Computed values

As measured, LaNbO4 (C2/c) has a volume of 13.85 Å³/atom (diffraction). According to r2SCAN, at 300 K with vibrations, LaNbO4 [P21/c, #14] has an equilibrium volume at 300 K (r2SCAN + phonons) of 13.89 Å³ per atom.

According to r2SCAN, at 300 K with vibrations, NaLi4F5 [R-3m, #166] has an equilibrium volume at 300 K (r2SCAN + phonons) of 9.14 Å³ per atom.

At the r2SCAN+rVV10, at 300 K with vibrations level, Cd4Te3Se [P-43m, #215] shows an equilibrium volume at 300 K (r2SCAN + phonons) of 33.13 Å³ per atom.

At the r2SCAN+rVV10, at 300 K with vibrations level, Ag2Sc3AsTe4 [R-3m] shows an equilibrium volume at 300 K (r2SCAN + phonons) of 25.12 Å³ per atom.

Experiment gives Al2O3 (R-3c) a volume of 8.49 Å³/atom (298 K, diffraction). At the r2SCAN, at 300 K with vibrations level, sapphire (Al2O3) shows an equilibrium volume at 300 K (r2SCAN + phonons) of 8.60 Å³ per atom.

At the r2SCAN, at 300 K with vibrations level, ZrW2N4 [Cc, #9] shows an equilibrium volume at 300 K (r2SCAN + phonons) of 11.54 Å³ per atom.

According to r2SCAN, at 300 K with vibrations, Li6BeO4 [Pmmn] has an equilibrium volume at 300 K (r2SCAN + phonons) of 8.35 Å³ per atom.

At the r2SCAN, at 300 K with vibrations level, V3Cr3GeSi [Ia-3] shows an equilibrium volume at 300 K (r2SCAN + phonons) of 12.27 Å³ per atom.

At the r2SCAN+rVV10, at 300 K with vibrations level, Cd4Mn5SbTe8 [I-4m2, #119] shows an equilibrium volume at 300 K (r2SCAN + phonons) of 32.54 Å³ per atom.

As measured, Tm (P63/mmc) has a volume of 30.27 Å³/atom (diffraction). According to r2SCAN, at 300 K with vibrations, Tm [Fm-3m] has an equilibrium volume at 300 K (r2SCAN + phonons) of 30.32 Å³ per atom.

At the r2SCAN, at 300 K with vibrations level, ZnCo2O4 [R3m] shows an equilibrium volume at 300 K (r2SCAN + phonons) of 9.69 Å³ per atom.

According to r2SCAN, at 300 K with vibrations, Al2WN4 [R-3, #148] has an equilibrium volume at 300 K (r2SCAN + phonons) of 13.09 Å³ per atom.